First-principles data

BaGe2I6 [R-3m] by HISS => computed Eg^dir 2.983 eV
Al4SiGe3P4 [Cm] by DD-r²SCANH => computed Eg^dir 1.530 eV
AlSiTe₃ [C2/m, #12] by GW (G0W0@HSE06) => computed Eg^dir 2.045 eV
SrBi₂O₄ [C2/m, #12] by vdW-DF-C09 => computed Eg^dir 2.351 eV
β-PtO2 [Pnnm], -1.5% uniaxial strain along [001] by GGA-PBEsol => computed Eg^dir 0.912 eV
Na₂PbHgCl₆ [R3, #146], under uniaxial strain of +0.75% in the [11̄00] direction by HSE => computed Eg^dir 3.763 eV
Si₄Ge₃Sn [Pm, #6] by HSEsol+SOC => computed Eg^dir 0.386 eV
LaScO3 [P21/m] by RS-DDH => computed Eg^dir 6.163 eV; vs observed: LaScO3 (Pnma): band gap = 6.0 eV (onset of optical conductivity)